Simulation summary

Q: What does PBEsol give for a boron atom occupying a carbon lattice site (B_{C}) in CSi5 (No. 44) (20% B)?
A: The unit-cell edge length a is 3.494 Å, the unit-cell parameter b is 10.86 Å, the c is 5.169 Å, the average distance from the dopant site to its 4 nearest neighbors is 2.024 Å and the volume change per atom is 0.813 %.

Task: estimate the PET-OMAD-S (machine-learned potential) result for a neutral Nb-on-Ge antisite in A15 Nb3Ge (Pm-3n) (32-atom cell, Nb-rich).
Answer: formation energy E_f 0.16 eV

Q: What does PBE give for In2O3 (C2/m)?
A: The volume is 13.8 Å³ per atom.
When In2O3 (R-3c) is measured, the volume is 12.61 Å³/atom (diffraction).

Task: estimate the HSE06@PBE result for the (110) surface of Cs2BrI (P4/mmm) (12.4 Å film).
Answer: conduction band minimum below the vacuum level 1.24 eV

Q: What does PBE give for a (001) film of NiSi (about 11 Å thick, with Co for the outermost Ni)?
A: The theoretical Eg is 0.00 eV.

Task: estimate the AM05 result for a neutral Ti vacancy in TaTiCN (P4/mmm) (32-atom cell, from the pure elements) (remark: doubtful: it includes the strain energy of another functional's geometry).
Answer: formation energy E_f 5.01 eV

Q: What does SevenNet-0+D3(BJ) (machine-learned potential) give for a sheet of In2TeSe (P3m1) (1 layer)?
A: The energy of cleavage is 0.32 J/m2.

Task: estimate the HSE06 result for Ge2N4O2SiTi (No. 1).
Answer: theoretical largest energy gap near the Fermi level 4.226 eV and theoretical occupied-unoccupied gap 4.226 eV

Task: estimate the PET-OMat-S (machine-learned potential) result for Al2Ni (11-20) (No. 164) (7.0 Å film).
Answer: E_surf 1.36 J/m2

Q: What does HSE06+D3(BJ) give for CdKSb (100) (No. 129) (11.9 Å film)?
A: The conduction band minimum below the vacuum level is 2.87 eV.

Task: estimate the PBE result for the (0001) surface of hexagonal-diamond Ge (P63/mmc) (10.1 Å film, hydrogen-capped) (remark: doubtful: the gap is so narrow that the bands may be crossed or inverted).
Answer: theoretical Eg 0.12 eV

Q: What does r²SCAN+D3(BJ) give for aluminum (001) (22.1 Å film)?
A: The average DOS within approximately ±0.2 eV of the Fermi level is 0.347 states/eV per atom.

Q: What does r²SCAN+D3(BJ) give for Bi3SbSe3Te3 (No. 8)?
A: The enthalpy of formation is -0.31 eV atom⁻¹.

Q: What does r²SCAN give for a neutral arsenic vacancy (V_{As}) in AsIn2N (No. 160) (52-atom cell, from the pure elements)?
A: The formation energy E_f is 0.11 eV.

Task: estimate the LDA result for TaNbO5 (Pmc21).
Answer: enthalpy of formation -2.93 eV atom⁻¹

Q: What does SevenNet-l3i5 (machine-learned potential) give for InSe2Ta (11-20) (No. 187) (10.2 Å film)?
A: The E_surf is 0.67 J/m2.

Q: What does PBE give for tin disulfide (001) (No. 227) (7.8 Å film)?
A: The theoretical smallest direct gap is 1.084 eV.
When bulk SnS2 (P-3m1) is measured, the smallest direct gap is 2.88 eV (optical measurement).

Task: estimate the PBEsol result for a magnesium atom occupying a silicon lattice site (Mg_{Si}) (site 1 of 7) in GeSi7 (No. 160) (1 in 28).
Answer: substitutional energy 1.57 eV

Task: estimate the PBEsol result for tungsten mononitride (11-20) (No. 186) (8.7 Å film).
Answer: average DOS within approximately ±0.2 eV of the Fermi level 0.574 states/eV per atom

Q: What does PBEsol give for FeB-type titanium monosilicide (010) (5.4 Å film)?
A: The E_surf is 2.17 J/m2.

Q: What does LAK give for a cadmium atom occupying an indium lattice site (Cd_{In}) in Cu3Au-type InPt3 (1 in 8) (remark: doubtful: it includes the strain energy of another functional's geometry)?
A: The substitutional energy is 0.82 eV.

Task: estimate the PBE result for a lead atom occupying a bismuth lattice site (Pb_{Bi}) in BiO3Ru (No. 161) (1 in 6).
Answer: average DOS within approximately ±0.4 eV of the Fermi level 0.675 states/eV per atom

Q: What does LDA give for BiGaNiZn (11-20) (No. 156) (6.1 Å film)?
A: The average DOS within approximately ±0.2 eV of the Fermi level is 0.553 states/eV per atom.

Q: What does PBEsol give for an atomically thin sheet of Ge2SSe?
A: The VBM depth below vacuum is 4.43 eV.